Simulation summary

| compound | space group | system | experimental value | method | result |
|---|---|---|---|---|---|
| orthorhombic BiAgCa | No. 62 | - | - | a learned potential, quasi-harmonic to first order, on a structure that the potential relaxed and DFT didn't | average linear thermal expansion coefficient at 300 K (machine-learning potential) 19.6 ppm/K; mean Grüneisen constant at 300 K using a machine-learned force field 1.91; constant-volume temperature derivative of pressure at 300 K from a machine-learned force field 2.97 MPa/K; linear thermal expansion coefficient along the a axis at 300 K from a machine-learning potential 19.6 ppm/K; αb (300 K, MLIP) 34.3 ppm/K; linear thermal expansion coefficient αc at 300 K calculated with a machine learning interatomic potential 4.8 ppm/K |
| tetragonal Cr2YSi2C | No. 123 | - | - | r²SCAN | calculated electronic band gap 0.0 eV |
| rhombohedral Rb2Ge2O5 | No. 155 | gap: G0W0 | - | G0W0 from r2SCAN | calculated Eg^dir (G0W0, no excitonic effects) 6.47 eV |
| orthorhombic MnScB4 | No. 65 | - | - | r²SCAN | net spin moment 0.0 μB per atom |
| orthorhombic ZnAg2I4 | No. 31 | - | - | r2SCAN, at 0 K, by one route | Psp 23.1 μC/cm² |
| monoclinic Ti2O7C2 | No. 10 | - | - | r2SCAN+rVV10 | static relative permittivity 20 |
| hexagonal Zn3AgMg2 | No. 194 | - | - | r²SCAN | net spin moment 0.0 μB per atom |
| orthorhombic AgLiK2Te2 | No. 64 | temperature: 300 | - | Boltzmann equation in PET-MAD, on a structure that the potential relaxed and DFT didn't | average lattice thermal conductivity at 300 K from the Boltzmann transport equation with a machine-learned potential 0.74 W/m·K; κph at 300 K along the most thermally conductive direction, from the BTE using a machine learning potential (MLP) 0.80 W/m·K; min. principal κL (300 K, BTE, MLIP) 0.64 W/m·K; κL anisotropy (max/min) at 300 K from the phonon BTE with an ML potential 1.25; isotopically pure mean κL at 300 K (MLIP, BTE) 0.75 W/m·K; MLIP-BTE average phonon linewidth normalized by frequency at 300 K 3.7 % |
| cubic NbNa3O4 | No. 217 | - | NbNa3O4 (C2/m): volume = 12.16 Å³/atom (20 K, diffraction) | r²SCAN | V/N 13 A^3/atom |
| orthorhombic RuBr2F | No. 71 | - | - | r2SCAN, for the best-conducting or the mean polarisation | threshold energy for interband transitions to give ε″ = 1 (most conductive or averaged polarisation) 2.22 eV; ħω_p of the lowest plasmon (most conductive polarisation or polarisation average) 1.18 eV |
| cubic SnNb6Sb | No. 200 | - | - | phonons alone in PBEsol, at 300 K | electronic mean free path ℓ at T = 300 K 1.2 nm |
| orthorhombic Si4OCl4 | No. 38 | - | - | r2SCAN+D4 | calculated EP at the smallest direct gap 0.00 eV |